crystal, space group, case, functional, cell volume per atom [Å3/atom], measured
tetragonal SnNb₂Ti, #131, -, PET-OMat-S (machine-learned potential), 18.7, -
tetragonal ScBaSiF, #129, -, SCAN+rVV10, 24.7, -
tetragonal Fe₃YBa₂O₈, #123, -, r2SCAN meta-GGA, 13.0, -
triclinic C₁₀H₁₂N₂O₈Se₂, #2, -, r2SCAN+D3(BJ), 10.8, -
tetragonal Rh₅V₄Nb, #123, +1.2% [100] uniaxial strain, MACE-MPA-0 (machine-learned potential), 14.3, -
tetragonal Y₂OS₂, #129, -, HSE06+D3(BJ), 19.8, "Y2OS2 (P21/c): volume = 19.20 Å³/atom (293 K, diffraction)"
orthorhombic Pd₂Ni₃Co₅, #38, -, EAM (force field), 11.9, -
cubic FeNi, #221, -, MEAM (force field), 11.6, FeNi (P4/mmm): volume = 11.49 Å³/atom (diffraction)